Calculated properties

Formula  Symmetry  Case  Method  Remark  Result  measured
Ag₂PbO₂  No. 15  -3% uniaxial strain along [100]  WC  doubtful  direction-averaged hole mass m_h (harmonic mean) 0.958 m_e  -
fcc Sn  -  -  GFN1-xTB (tight binding)  -  VRH shear modulus G 67.14 GPa; E_VRH 179.8 GPa; E − E(I4/mmm) -57.72 meV atom⁻¹; Hill-averaged Poisson ratio 0.339; v_L (polycrystal) 5.304 km s⁻¹; v_t (polycrystal) 2.615 km s⁻¹  Sn (I41/amd): Poisson's ratio = 0.34 (298 K), longitudinal speed of sound = 3.32 km/s (298 K), transverse speed of sound = 1.67 km/s (polycrystal, 295 K); Sn (body-centred tetragonal, I41/amd): Young's modulus = 55 GPa; Sn (β, I41/amd): shear modulus = 18 GPa
MnFe2  Fmmm  -0.8% biaxial strain in the (010) plane  PBE  -  cell volume per atom 11 Å3/atom  -
BaCaZr2O6  Amm2  -  TPSS  -  cell volume per atom 15 Å3/atom  -
BaPbHf2O6  Amm2  -  PBEsol  -  computed electronic band gap 3.7 eV  -
NbW₄GeSi₉  No. 107  -  r2SCAN  -  computed electronic band gap 0.0 eV  -
PtNi₃In₄  No. 146  -  PW91  -  density of electronic states g(E) within roughly 0.2 eV on either side of the Fermi level 0.440 states/eV per atom  -
TaTe4  P4/mcc  -  vdW-DF-C09  -  cell volume per atom 29 Å3/atom  TaTe4 (P4cc): volume = 28.89 Å³/atom (diffraction)
W₄GaSe₈  No. 216  -  PBE  -  D_calc 8.798 g/cm³; average nearest-neighbor distance 2.476 angstrom; lattice parameter a 10.28 angstrom; mean first-shell distance ⟨R⟩ for the Se site 2.598 angstrom  -
PtNi₄  No. 166  -1% biaxial strain in the (0001) plane  EAM (force field)  -  cell volume per atom 11 Å3/atom  -
InAg₃  No. 225  on the lattice of InSn3  WC  -  computed electronic band gap 0.0 eV  -
C₂Si₃  No. 12  -  r2SCAN  -  formation energy 0.3 eV atom⁻¹  -
NaFeAs  No. 129  -1% biaxial strain in the (001) plane  PBE  -  density of electronic states g(E) within roughly 0.2 eV on either side of the Fermi level 0.633 states/eV per atom; largest on-site spin moment 1.758 μB; E_strained − E_unstrained 1.120 meV atom⁻¹; average in-plane normal stress (+ tensile, − compressive) -0.959 GPa  unstrained NaFeAs (P4/nmm): ordered moment = 0.28 μB (powder, for Fe, 23Na NMR lineshape at low temperature)
Mn3Ni3Sn2  P4mm  -  PET-OMat-S (machine-learned potential)  -  lowest zone-center optical phonon frequency (negative if imaginary) 107.3 cm⁻¹  -
In₆As₅N  No. 157  +1.2% biaxial strain in the (0001) plane  PBEsol  -  cell volume per atom 26 Å3/atom  -
YScN₂  No. 8  -  PBE  -  formation energy -1.8 eV atom⁻¹  -
Sn₂SiC₃  No. 8  -  PET-OMat-S (machine-learned potential)  -  formation energy 0.5 eV atom⁻¹  -
PtZrP₂  No. 129  -  r2SCAN  -  density of electronic states g(E) within roughly 0.2 eV on either side of the Fermi level 0.469 states/eV per atom  -
YAg₃B  No. 221  -  PBE  -  density of electronic states g(E) within roughly 0.2 eV on either side of the Fermi level 0.410 states/eV per atom  -
RuCo2NiSi8  P2/m  -  SCAN  -  density of electronic states g(E) within roughly 0.4 eV on either side of the Fermi level 0.312 states/eV per atom  -
2H-WSe2  P63/mmc  -3% biaxial strain in the (0001) plane  r2SCAN+rVV10  -  cell volume per atom 20 Å3/atom  unstrained WSe2 (P63/mmc): volume = 20.26 Å³/atom (diffraction)
Cs₂Te₃  No. 36  -  PBEsol  -  cell volume per atom 43 Å3/atom  -
Cs₂V₆O₁₃  No. 12  -  PBE+U  -  largest on-site spin moment 1.060 μB  -
CdZnO2  P-4m2  -  HSE06  -  computed direct gap E_g,dir 1.421 eV  -
CaF2-type PtAl₂  -  -  PBE  -  formation energy -0.9 eV atom⁻¹  formation enthalpy = -252 kJ/mol (quoted from the de Boer and Pretorius compilations)
AlInGa₄P₄As₂  No. 8  -  HSE06  -  computed direct gap E_g,dir 2.144 eV  -
RuPdGe₂  No. 26  -  PET-OMAD-S (machine-learned potential)  -  VRH shear modulus G 76.34 GPa; E_VRH 198.3 GPa; Hill-averaged Poisson ratio 0.299; v_L (polycrystal) 5.223 km s⁻¹; v_t (polycrystal) 2.799 km s⁻¹; θ_D from the mean sound velocity 377.1 K  -
Ta₆MnCoC₈  No. 12  +2% biaxial strain in the (100) plane, other dimensions held  MACE-MPA-0 (machine-learned potential)  -  E_strained − E_unstrained 19.26 meV atom⁻¹; average in-plane normal stress (+ tensile, − compressive) 13.98 GPa  -
LuN  No. 225  -  PET-OMat-S (machine-learned potential)  -  formation energy -1.9 eV atom⁻¹  formation enthalpy = -339 kJ/mol (rock salt)
Cd₄Sb₂Se  No. 187  -  r2SCAN  -  computed electronic band gap 0.0 eV  -
ordered CdS₀.₅Se₀.₅  No. 123  started as Pmm2  revPBE  doubtful: it includes the strain energy of another functional's geometry  E − E(P4/mmm) -0.18 meV atom⁻¹  -
K2TaNbO6  P4/mmm  -  PBEsol  -  lattice parameter a 3.988 angstrom; c lattice constant 7.976 angstrom; D_calc 5.864 g/cm³; average nearest-neighbor distance 2.157 angstrom  -